Calculated properties

When the lutetium rhodium copper germanide Lu2RhCuGe4 [Amm2] is calculated with DFT (PBEsol), the density of states N(E) averaged over approximately EF ± 0.2 eV is 0.294 states/eV per atom. We ran PET-OMat-S (machine-learned potential) on Ti3C [Pnma] and found that its V/N is 13 Å^3/atom. When Li5NI2 [Immm] (on the lattice of Li5NBr2) is calculated with PBEsol+D3(BJ), the electron effective mass is 0.36 m_e. We ran BEEF-vdW on RuW3Ni2Ag2Al8 [Fmmm] and found that its formation energy from the elements is -0.2 eV per atom. We ran HSE06+D3 on GeH4 [I-43m] (remark: doubtful: two programs disagree under rev-vdW-DF2) and found that its unit-cell edge length a is 5.397 Å. When the scandium aluminum antimonide Sc2AlSb [Cmcm] is calculated with MACE-MPA-0 (machine-learned potential) (remark: without LO-TO splitting), the ω_max(Γ) is 307 cm^-1. When Hf5C4As [Immm] is calculated with hybrid DFT (HSE06), the calculated Eg is 0.0 eV. When the barium lead molybdenum oxide BaPbMo2O8 [I-4] is calculated with DD-RSH-CAM, the calculated lowest direct bandgap is 6.002 eV. We ran PBEsol+DMFT on Mn2CoS2O4 [Cm] and found that its largest persistent d-electron local moment in the paramagnet is 3.038 μB and its largest instantaneous d-electron local moment is 3.252 μB. We ran DFT (r2SCAN) on Ga2S3 [Cm] (-0.8% uniaxial strain along [001]) and found that its V/N is 24 Å^3/atom. As measured, unstrained Ga2S3 (Cc) has a volume of 21.34 Å³/atom (294 K, diffraction). When Sb4SSe3Te2 [R3m] (-1% biaxial strain in the (0001) plane) is calculated with HSE06+D3, the electron effective mass is 0.18 m_e. We ran optB88-vdW on intermetallic Pd2AuSn [P4/mmm] and found that its density of states N(E) averaged over approximately EF ± 0.2 eV is 0.599 states/eV per atom, its Fermi velocity averaged over the Fermi surface is 4.470 10⁵ m/s, its shear modulus (VRH average) is 23.56 GPa, its VRH-averaged elastic modulus E is 66.87 GPa, its stiffness matrix element C11 is 177.4 GPa and its stiffness matrix element C12 is 96.53 GPa. We ran PET-OMat-S (machine-learned potential) on CuInSTe [R3m] and found that its V/N is 27 Å^3/atom. When the cesium lithium cadmium fluoride CsLiCdF6 [P-31c] is calculated with DFT (LDA), the calculated Eg is 0.0 eV. When the aluminum gallium telluride AlGaTe2 [P4/nmm] (-1.5% biaxial strain in the (001) plane, other dimensions held) is calculated with DFT (PBEsol), the strain energy is 5.644 meV/atom and the mean in-plane stress σ∥ (positive = tensile) is -2.484 GPa. When CuSiPS [R3m] (on the lattice of CuSiAsS) is calculated with DFT (r2SCAN), the energy at which optical absorption first reaches 10 per micrometre is 2.133 eV, the reflectance (589 nm) is 30.19 %, the index of refraction n for 589 nm light is 3.369, the imaginary part of the refractive index at 589 nm is 0.464, the index of refraction n for 193 nm light is 2.097 and the imaginary part of the refractive index at 193 nm is 2.111. When Sr2TeSe2 [I4/mmm] is calculated with DFT (LDA), the electron effective mass is 0.29 m_e. We ran DFT (PBEsol) on Ti3TaRu3Co [P4mm] (remark: without LO-TO splitting) and found that its ω_max(Γ) is 355 cm^-1. When intermetallic Y3NiZn2Al3 [P-62m] is calculated with DFT (r2SCAN), the unit-cell edge length a is 6.989 Å, the lattice parameter c is 4.144 Å, the density is 5.088 g/cm3, the average nearest-neighbor distance ⟨dNN⟩ is 2.717 Å, the minimum first-shell distance around Zn is 2.776 Å and the longest Zn bond length in the first coordination shell is 2.970 Å. When the molybdenum nitride MoN [P6_3/mmc] is calculated with PET-OMat-S (machine-learned potential), the V/N is 10 Å^3/atom. Experiment gives MoN (P63mc) a volume of 10.01 Å³/atom (diffraction). We ran DFT (r2SCAN) on Fe2S3N [Cc] and found that its formation energy from the elements is -0.2 eV per atom. We ran Stillinger-Weber (force field) on Cd3S2Te [P6_3mc] and found that its V/N is 28 Å^3/atom. We ran PET-OMat-S (machine-learned potential) on intermetallic Mg3Cu3Bi4 [P-43m] (remark: without LO-TO splitting) and found that its ω_max(Γ) is 183 cm^-1. When the lanthanum manganese rhodium boride La2Mn4RhB4 [Fmmm] is calculated with DFT (r2SCAN), the V/N is 13 Å^3/atom. When Ta6CN5 [Amm2] is calculated with DFT (PBEsol), the calculated Eg is 0.0 eV. We ran hybrid DFT (HSE06) on Mg5ZnS2Te4 [P3m1] and found that its calculated Eg is 2.5 eV. When B4N2PAs [Cm] (on the lattice of B4N2PSb) is calculated with GFN1-xTB (tight binding), the density of states N(E) averaged over approximately EF ± 0.2 eV is 0.179 states/eV per atom. We ran r²SCAN+rVV10 on C6H18F2N2Pd [C2/m] and found that its formation energy from the elements is -0.4 eV per atom. We ran DFT (r2SCAN) on Co3Ti2Si [P-3m1] and found that its formation energy from the elements is -0.6 eV per atom. When BaSrCu2S2F2 [P4mm] is calculated with DFT (r2SCAN), the harmonic mean of the directional hole effective masses is 1.044 m_e, the shear modulus (VRH average) is 34.00 GPa, the VRH-averaged elastic modulus E is 88.04 GPa, the stiffness matrix element C11 is 128.9 GPa and the stiffness matrix element C12 is 34.47 GPa. We ran DFT (r2SCAN) on intermetallic Mn5Au7 [C2/m] and found that its V/N is 17 Å^3/atom. When Mg2HfZrRh2Ga2 [Fmm2] is calculated with DFT (PBEsol), the density of states N(E) averaged over approximately EF ± 0.4 eV is 0.473 states/eV per atom.